Within HSE06 hybrid DFT, BaNd2Mo4O16 (C2/c) (remark: 4f levels left out) is found to have a calculated energy gap of 4.8 eV.
Ba₂PdAu₄Ga₃ (P-4m2) was studied in r2SCAN meta-GGA, where its average QTAIM atomic volume of Ba equals 25.3 Å³, its average QTAIM atomic volume of Pd equals 21.1 Å³, its average QTAIM atomic volume of Au equals 26.2 Å³ and its average QTAIM atomic volume of Ga equals 17.1 Å³.
Within r2SCAN meta-GGA, La4Rh4O11 (Pm) is found to have an E_form of -2.3 eV atom⁻¹.
Within r²SCAN+rVV10, KBaInAs₂ (C2/m) is found to have an electron occupation of the 3p subshell per potassium atom of 6.0, a normalized first moment of the occupied K 3p projected density of states about the VBM of -14.52 eV, an electron occupation of the 5p subshell per barium atom of 6.0, a normalized first moment of the occupied Ba 5p projected density of states about the VBM of -13.35 eV, an electron occupation of the 5s subshell per indium atom of 1.1 and a normalized first moment of the occupied In 5s projected density of states about the VBM of -5.57 eV.
Gd₂Ge₂O₇ (P4₁2₁2) was studied in r2SCAN meta-GGA, where its E(VB) − E(VB−1) in the spin channel of the valence-band maximum equals 0.00 eV.
The Mössbauer signal from 119Sn nuclei in Cu₃Cr₈SnS₁₆ (R3m) was studied in r2SCAN meta-GGA, where its Sn isomer shift δ (vs. CaSnO₃ or SnO₂) equals 1.57 mm/s, its tin quadrupole splitting Δ equals 0.07 mm/s, its electric field gradient (EFG) Vzz at tin nuclei equals -0.88 ×10²¹ V/m² and its electric field gradient asymmetry η at the tin nucleus equals 0.00.
LaTiIr₂Ga (I-4m2) was studied in r2SCAN meta-GGA, where its average Bader charge of La equals 1.56 e, its average Bader charge of Ti equals 1.42 e, its average Bader charge of Ir equals -1.63 e and its average Bader charge of Ga equals 0.29 e.
Na₆UO₆ (R-3) was studied in r2SCAN meta-GGA, where its valence-band separation Ev1 − Ev2 equals 0.00 eV.
Ra₂ZrSnO₆ (Fm-3m) was studied in r2SCAN meta-GGA, where its closest Sn–O contact distance equals 2.10 angstrom, its closest Zr–O contact distance equals 2.11 angstrom and its closest Ra–O contact distance equals 2.98 angstrom.
Within r²SCAN+rVV10, LaMnSe₃ (P2₁/c) is found to have an E_hull of 105 meV/atom, a cohesive energy (E_coh) of 4.65 eV atom⁻¹ and a density ρ of 5.40 g/cc.
Ba2Tb2Co4O11 (P2) was studied in HSE06 hybrid DFT (remark: 4f levels left out), where its calculated energy gap equals 0.0 eV.
Within r2SCAN meta-GGA, Y₂RhIrGa₂ (Pmc2₁) is found to have an E_form of -0.9 eV atom⁻¹.
Within r2SCAN meta-GGA, KBS₂O₈ (P4/ncc) is found to have an electron DOS effective mass of 0.60 m₀, an effective density of states in the conduction band at 300 K of 1.2e+19 cm^-3, a CB1–CB2 separation of 1.04 eV, a valence-band hole effective mass of 9.4 m₀, a hole DOS effective mass of 8.0 m₀ and a Nv at 300 K of 5.7e+20 cm^-3.
La₁₆Ni₈O₃₃ (I-4) was studied in r²SCAN+U, where its electron occupation of the 5d subshell per lanthanum atom equals 1.2, its La 5d-band center vs. EF (occupied states) equals -3.45 eV, its electron occupation of the 4f subshell per lanthanum atom equals 0.2, its La 4f-band center vs. EF (occupied states) equals -2.55 eV, its electron occupation of the 3d subshell per nickel atom equals 8.1 and its Ni 3d-band center vs. EF (occupied states) equals -3.73 eV.
C24H26N4S2 (P-1) was studied in r²SCAN+rVV10, where its electron occupation of the 2p subshell per carbon atom equals 2.9, its normalized first moment of the occupied C 2p projected density of states about the VBM equals -5.01 eV, its electron occupation of the 1s subshell per hydrogen atom equals 0.7, its normalized first moment of the occupied H 1s projected density of states about the VBM equals -5.26 eV, its electron occupation of the 2p subshell per nitrogen atom equals 3.6 and its normalized first moment of the occupied N 2p projected density of states about the VBM equals -3.72 eV.
Within r2SCAN meta-GGA, VMnB₃ (Cmcm) is found to have an average QTAIM atomic volume of V of 7.9 Å³, an average QTAIM atomic volume of Mn of 9.0 Å³ and an average QTAIM atomic volume of B of 7.7 Å³.
Within r2SCAN meta-GGA, Ta₈Cr (I4/mmm) is found to have a magnetic moment per atom of 0.0 μ_B/atom.
PtSnS (P213) was studied in r2SCAN meta-GGA, where its E_hull equals 0.0 meV/atom, its cohesive energy (E_coh) equals 4.62 eV atom⁻¹, its density ρ equals 9.81 g/cc and its SOC-corrected formation energy equals -0.641 eV atom⁻¹. Experiment gives PtSnS (orthorhombic) a density of 10.06 g/cm³ (X-ray density).
Within r²SCAN with spin–orbit coupling, Sc₃SbO₇ (C222₁) is found to have a r2SCAN+SOC band gap of 4.07 eV.
Within r²SCAN+rVV10, C₁₈H₁₄N₂O₂ (P-1) is found to have an E_hull of 267 meV/atom, a cohesive energy (E_coh) of 5.22 eV atom⁻¹ and a density ρ of 1.46 g/cc.
Within r2SCAN meta-GGA, LaYS2F2 (P4mm) is found to have an ab-plane hole mass of 1.2 m₀ and a hole mass parallel to the c-axis of 1.7 m₀.
Within r²SCAN+U, Na₂NiInO₄ (P2/m) is found to have an electron occupation of the 2p subshell per oxygen atom of 5.1 and an O 2p-band center vs. EF (occupied states) of -2.67 eV.
Na₂Cr₂SiS₆ (C2/m) was studied in r2SCAN meta-GGA, where its E_hull equals 17 meV/atom, its cohesive energy (E_coh) equals 3.98 eV atom⁻¹ and its density ρ equals 2.96 g/cc.
Ag₃CrTi₃S₈ (R-3m) was studied in r2SCAN meta-GGA, where its electric field gradient (EFG) Vzz at silver nuclei equals -3.11 ×10²¹ V/m², its electric field gradient asymmetry η at the silver nucleus equals 0.26, its electric field gradient (EFG) Vzz at chromium nuclei equals -1.74 ×10²¹ V/m², its electric field gradient asymmetry η at the chromium nucleus equals 0.00, its Cr quadrupolar coupling magnitude equals 6.29 MHz and its highest pure quadrupole resonance frequency of chromium equals 3.15 MHz.
Within r²SCAN+rVV10, Rb₅As₂Br₂ (Cmce) is found to have an average volume per atom of 37 Å3/atom.
Within r2SCAN meta-GGA, Sr₂PtAu₃Zn₄ (P-4m2) is found to have a L* of 86, a color coordinate a* of 0.00, a CIELAB b* of 5 and a CIELAB chroma C* of 5.
Within r²SCAN+U, AlCrIrO₆ (P4₂nm) is found to have an E_form of -2.0 eV atom⁻¹.
C₁₂H₂₄CdCl₆N₄O₂ (P-1) was studied in r²SCAN+rVV10, where its first-order pressure coefficient of the electronic gap equals -16.5 meV/GPa, its calculated hydrostatic deformation potential of the gap (dE_g/dlnV) equals 0.30 eV, its calculated logarithmic volume derivative of the minimum direct bandgap equals 0.08 eV and its bulk modulus equals 18.0 GPa.
Within r2SCAN meta-GGA, half-Heusler ZrPdPb (F-43m) is found to have a valence-band separation Ev1 − Ev2 of 0.00 eV.
Within r²SCAN+U, CsFeGaF6 (Imma) is found to have an average volume per atom of 16 Å3/atom.
C₆H₁₆Cl₂P₂Sn (P-1) was studied in r²SCAN+rVV10, where its average volume per atom equals 11 Å3/atom. As measured, it has a volume of 11.05 Å³/atom (100 K, diffraction).
Within r²SCAN+rVV10, BaCaTe2 (P63/mmc) is found to have an electron occupation of the 5p subshell per barium atom of 6.0, a normalized first moment of the occupied Ba 5p projected density of states about the VBM of -13.07 eV, an electron occupation of the 5s subshell per tellurium atom of 1.9, a normalized first moment of the occupied Te 5s projected density of states about the VBM of -9.88 eV, an electron occupation of the 5p subshell per tellurium atom of 5.4 and a normalized first moment of the occupied Te 5p projected density of states about the VBM of -1.52 eV.